Calculated properties

| compound | symmetry | system | expt. | method | remark | largest spin moment on one atom [μB] |
|---|---|---|---|---|---|---|
| GdRuO4 | P21/c | (001) surface, 3.6 Å film | - | DFT-HSE06 | not the ground state | 6.895 |
| (111)-oriented I6 Rb2 Ru1 surface | Fm$\bar{3}$m, no. 225 | t$_{film}$ = 19.1 Å | - | HISS | - | 1.887 |
| (11$\bar{2}$0)-oriented F6 Mn2 Sn1 surface | P$\bar{3}$1m, no. 162 | t$_{film}$ = 11.1 Å | - | DFT-HSE06 | - | 4.422 |
| kusachiite (copper bismuthate) | - | - | ordered moment = 0.93 μB (for Cu, 1.5 K, neutron powder diffraction) | TASK | not the ground state | 0.596 |
| CuGeO3 | P21/c | (010) surface, 6.8 Å film | - | DFT-PBEsol | - | 0.575 |
| neodymium oxybromide | P4/nmm, no. 129 | - | - | DFT-HSE06 | - | 2.831 |
| (100)-oriented iron(II) selenate surface | Pmn2$_1$, no. 31 | t$_{film}$ = 11.9 Å | - | EV93 | not the ground state | 3.643 |
| Mg2 O4 V1 | Fd$\bar{3}$m, no. 227 | point defect Mo$_{V}$, 1-in-4 replacement | - | DFT-PBEsol | doubtful | 0.948 |
| Al14 Ge1 P10 Sb5 | C2, no. 5 | - | - | r2SCAN+rVV10 | - | 0.133 |
| cubic BaFeO$_3$ | Pm$\bar{3}$m, no. 221 | point defect Cd$_{Fe}$, 1-in-7 replacement | - | DFT-PBEsol | doubtful: the result may have an error that comes from the set-up or the analysis | 2.656 |
| Hf1 I6 Ti1 | P$\bar{3}$1m, no. 162 | - | - | HISS | doubtful: the cells may differ in a second way, such as a distortion that only some of them made, so their differences needn't come from the stated change | 0.709 |
| La2 Ni1 O6 Ti1 | R$\bar{3}$, no. 148 | - | La2 Ni1 O6 Ti1 (P21/c): ordered moment = 2.05 μB (for Ni, 1.5 K, neutron powder diffraction) | DFT-PBEsol | not the ground state | 1.532 |
| pentavanadium octasulfide | C2/m, no. 12 | - | ordered moment = 1.5 μB (for V, neutron diffraction) | r2SCAN+rVV10 | - | 1.928 |
| Cu2 Ni1 O4 Sn1 | P2/m, no. 10 | - | - | PBEsol+U | - | 1.777 |
| Al4 O7 V1 | Cmcm, no. 63 | - | - | DFT-r2SCAN | - | 2.405 |
| (110)-oriented cesium hexachlororuthenate surface | Fm$\bar{3}$m, no. 225 | t$_{film}$ = 3.6 Å | - | DFT-r2SCAN | - | 1.470 |